Calculated properties

titanium disulphide [R-3m, no. 166]
functional: rev-vdW-DF2
mean atomic volume: 20.5 Å^3/atom
measured: TiS2 (C2/m): volume 39.12 Å³/atom (diffraction)